HfCl<sub>4</sub> [P2/c] by PBE+D3(BJ) → a-axis lattice constant 6.340 Å, cell length b 7.430 Å, unit-cell edge length c 6.197 Å, mass density 3.843 g/cc, mean nearest-neighbour distance 2.383 Å, lattice parameter β (conventional cell) 108.5 deg; vs experiment: a = 6.327, b = 7.377, c = 6.2 Å (diffraction, on the paper's own axes), density 3.9 g/cm³
sulphotsumoite (Bi<sub>3</sub>Te<sub>2</sub>S) by PBE+D3(BJ) → a-axis lattice constant 4.320 Å, unit-cell edge length c 23.20 Å; vs experiment: a = 4.316, c = 23.43 Å (X-ray diffraction)
Co<sub>3</sub>RuSi<sub>8</sub> [Pm-3m] by PBEsol → a-axis lattice constant 5.406 Å, mass density 5.283 g/cc, mean nearest-neighbour distance 2.326 Å, average distance between Ru and its 8 nearest neighbours 2.413 Å
CdAlInTe<sub>4</sub> [I-4] by r2SCAN → a-axis lattice constant 6.243 Å, unit-cell edge length c 12.37 Å
Au<sub>2</sub>Cu<sub>3</sub> [C2/m] by PBEsol → a-axis lattice constant 9.041 Å, cell length b 2.787 Å, unit-cell edge length c 6.660 Å, mass density 13.94 g/cc, mean nearest-neighbour distance 2.600 Å, lattice parameter β (conventional cell) 123.9 deg
chalcopyrite AgAlS<sub>2</sub>, Se dopant on a S site (Se<sub>S</sub>), 1 out of 16 by PBEsol → a-axis lattice constant 5.645 Å, unit-cell edge length c 10.48 Å, average nearest-neighbor distance at the 4-coordinate dopant site 2.498 Å, change in average atomic volume 0.926 %
TaSiC<sub>2</sub> [P3m1], As dopant on a C site (As<sub>C</sub>) (next to 3 Si and 1 Ta), 1 out of 18 by PBE → a-axis lattice constant 3.247 Å, unit-cell edge length c 5.608 Å, average nearest-neighbor distance at the 4-coordinate dopant site 2.398 Å, change in average atomic volume 2.750 %
SnSb<sub>2</sub>Se<sub>2</sub>Te<sub>2</sub> [R3m] by r2SCAN+rVV10 → a-axis lattice constant 4.187 Å, unit-cell edge length c 41.32 Å
GeSi<sub>5</sub>N<sub>8</sub> [Pm] by PBE → a-axis lattice constant 7.721 Å, cell length b 2.956 Å, unit-cell edge length c 7.745 Å, mass density 3.518 g/cc, mean nearest-neighbour distance 1.750 Å, lattice parameter β (conventional cell) 119.8 deg
YSc3In2N6 [Pmm2] by PBE → a-axis lattice constant 3.298 Å, cell length b 4.670 Å, unit-cell edge length c 9.818 Å
Au<sub>2</sub>CuSn<sub>3</sub> [P6<sub>3</sub>/mcm], Ag dopant on a Cu site (Ag<sub>Cu</sub>), x_Ag = 16.7% by PBEsol → a-axis lattice constant 7.385 Å, unit-cell edge length c 5.404 Å, average nearest-neighbor distance at the 8-coordinate dopant site 2.775 Å, change in average atomic volume 1.084 %
WTi<sub>3</sub>C<sub>4</sub> [R-3m] by PBEsol → a-axis lattice constant 3.040 Å, unit-cell edge length c 29.93 Å